Simulation summary

We ran DFT (r2SCAN) on Hg3CdSe3Te (space group Amm2, no. 38) and found that its volume is 30.9 Å³ per atom.

When Ir3RuO8 (space group Immm, no. 71) ((100)-plane biaxial strain: -1%) is calculated with vdW-DF, the volume is 11.0 Å³ per atom.

We ran SCAN+rVV10 on AgSb2Se4 (space group R-3m, no. 166) and found that its volume is 24.9 Å³ per atom.

When CoLaGe (space group P4/nmm, no. 129) (antiferromagnetic order between adjacent (110) planes) is calculated with DFT (r2SCAN), the volume is 20.9 Å³ per atom. When CoLaGe (P4/nmm) is measured, the volume is 20.60 Å³/atom (diffraction).

We ran rVV10 on Sn2TiS6 (space group R-3, no. 148) and found that its volume is 22.5 Å³ per atom.

We ran PET-MAD-S 1.6 (machine-learned potential) on GaCu3Pd4 (space group Fmmm, no. 69) and found that its volume is 13.4 Å³ per atom.

When Mo2N (space group I41/amd) is calculated with DFT (r2SCAN), the volume is 12.0 Å³ per atom. Measurements on it find a volume of 11.76 Å³/atom (diffraction).

We ran DFT (PBEsol) on Co2AlSn2 (space group P-3m1) and found that its volume is 15.7 Å³ per atom.

We ran hybrid DFT (HSE06) on CoMn2Ge (space group P4/mmm, no. 123) ((001)-plane biaxial strain: +3%) (remark: doubtful: it relaxed to a cell whose proportions differ from the given one's by over 8%) and found that its volume is 15.3 Å³ per atom.

When Sc4Te3Se (space group Cmmm, no. 65) (uniaxial strain ∥ [100]: +1.2%) is calculated with PET-MAD-S 1.6 (machine-learned potential), the volume is 24.2 Å³ per atom.

We ran HSE06+D3 on WSeS (space group C2/m) and found that its volume is 19.1 Å³ per atom.

We ran DFT (r2SCAN) on Cu2SrO2 (space group I4_1/amd, no. 141) and found that its volume is 14.7 Å³ per atom.

We ran DFT (PBEsol) on PtN2 (space group Pa-3, no. 205) ((111)-plane biaxial strain: -1%) and found that its volume is 9.1 Å³ per atom.

When Si3GeSn2 (space group P3m1, no. 156) ((0001)-plane biaxial strain: -2%) is calculated with GFN1-xTB (tight binding), the volume is 25.0 Å³ per atom.

We ran hybrid DFT (HSE06) on InNi2PdSb (space group P3m1, no. 156) and found that its volume is 16.3 Å³ per atom.

We ran HSE06+D3 on C13H10N4O5 (space group C2, no. 5) ((010)-plane biaxial strain: -3%) and found that its volume is 9.5 Å³ per atom. When unstrained C13H10N4O5 (C2) is measured, the volume is 9.89 Å³/atom (120 K, diffraction).

We ran rVV10 on Ca2FeO3Br (space group P4/nmm) (remark: not the ground state) and found that its volume is 15.7 Å³ per atom.

When GaAu3Mn (space group P2_1/m, no. 11) is calculated with DFT (PBEsol), the volume is 16.0 Å³ per atom.

We ran hybrid DFT (HSE06) on Ni3Ru3GeSi5 (space group P4mm, no. 99) and found that its volume is 12.4 Å³ per atom.

We ran DFT (r2SCAN) on ZrTi7N4 (space group Amm2) and found that its volume is 12.8 Å³ per atom.

When PtHfO4 (space group I4_1md, no. 109) is calculated with DFT (PBEsol), the volume is 11.7 Å³ per atom.

We ran PET-OMat-S (machine-learned potential) on Al3Ga5As8 (space group Cm, no. 8) and found that its volume is 23.7 Å³ per atom.

We ran rMS-RPBEl on GaIn3PAs3 (space group P3m1, no. 156) and found that its volume is 27.0 Å³ per atom.

When Al4InAs4Sb (space group R3m, no. 160) ((0001)-plane biaxial strain: +0.5%) is calculated with GFN1-xTB (tight binding), the volume is 23.3 Å³ per atom.